Simulation summary

monoclinic BiSbTe$_{2}$I$_{2}$ (space group Pm) by r²SCAN+D3(BJ) -> average volume per atom 37.5 Å3/atom
monoclinic SnMg$_{3}$SrN$_{4}$ (space group Cm) by GGA-PBEsol (remark: doubtful) -> hole effective mass (harmonic mean over directions) 1.131 m_e
tetragonal WLiKO$_{4}$ (space group I$\bar{4}$) by LDA -> electron effective mass 0.74 m_e
monoclinic ordered Hf$_{0.5}$Ti$_{0.5}$O$_{2}$ (space group P2$_{1}$/m) by GGA-PBEsol (remark: without LO-TO splitting) -> highest optical phonon frequency at Γ 982 cm^-1
orthorhombic GaAl$_{3}$C$_{2}$O$_{2}$ (space group Fmm2), -1.6% [010] uniaxial strain by HSE -> calculated band-gap energy 1.78 eV
trigonal WTaSSe$_{3}$ (space group P3m1) by r²SCAN+D3(BJ) -> enthalpy of formation -0.86 eV per atom
trigonal NiSr$_{2}$BaSi$_{2}$O$_{8}$ (space group P$\bar{3}$m1) by rigid-ion Morse (force field) -> compression modulus 93 GPa
trigonal ZrSc$_{2}$N$_{3}$ (space group P$\bar{3}$m1) by rMS-RPBEl -> average volume per atom 11.8 Å3/atom
hexagonal Al$_{3}$Cu$_{2}$Sr (space group P6/mmm), same cell size and shape as SrAg$_{2}$Al$_{3}$ by optB88-vdW -> D(E) averaged from about 0.2 eV below to about 0.2 eV above E$_{F}$ 0.354 states/eV per atom
MoRb₂H₄Br₂ (space group No. 139) by GGA-PBEsol -> elastic constant C$_{44}$ 0.27 GPa
tetragonal ZnAu$_{2}$InBa (space group I$\bar{4}$m2) by HSE12s+SOC -> calculated band-gap energy 0.00 eV
rhombohedral LaSrAsS (space group R3m), +3.6% shear deformation between [11$\bar{2}$0] and [0001] by HLE17 -> calculated band-gap energy 1.18 eV
orthorhombic MoV$_{2}$O$_{8}$ (space group Cmm2), -2.25% [010] uniaxial strain by r²SCAN -> average volume per atom 13.2 Å3/atom; vs experiment: unstrained MoV2O8 (Cmm2): volume 13.18 Å³/atom (diffraction)
monoclinic Cd$_{2}$Pb$_{4}$S$_{3}$Se$_{3}$ (space group C2/m), +1.5% [010] uniaxial strain by mTASK -> calculated direct band gap 1.478 eV
Pd2Si (space group R-3m) by rSCAN -> average volume per atom 14.9 Å3/atom; vs experiment: Pd2Si (P-62m): volume 13.94 Å³/atom (diffraction)
rhombohedral VCu$_{3}$SSe$_{3}$ (space group R3m) by MN12-L -> electron effective mass 1.97 m_e
tetragonal InCr$_{4}$ (space group I4/m) by r²SCAN -> enthalpy of formation 0.48 eV per atom
SnGeO4 (space group I-4m2), -0.8% biaxial strain in the (001) plane by rigid-ion Morse (force field) -> average volume per atom 11.6 Å3/atom
EuPtAgGe2 (space group I-4m2) by HSE (remark: not the ground state) -> compression modulus 87 GPa
HgHfO3 (space group R-3c) by vdW-DF2 -> electron effective mass 0.36 m_e
cubic Zr$_{4}$BN$_{3}$ (space group Pm$\bar{3}$m) by TM -> enthalpy of formation -1.61 eV per atom
trigonal PtSnTiS$_{6}$ (space group P3m1), same cell size and shape as HfSnPtS$_{6}$ by rVV10 -> lowest zone-center optical phonon frequency (negative if imaginary) -77.86 cm^-1
Rh3Ag2Sb (space group P-3m1), -1.2% biaxial strain in the (0001) plane by LDA -> calculated band-gap energy 0.00 eV
zinc-blende ZnO, +1.12% shear deformation between [001] and [110] by AK13 -> calculated direct band gap 1.810 eV; vs experiment: unstrained ZnO (zinc blende, F-43m): band gap 3.27 eV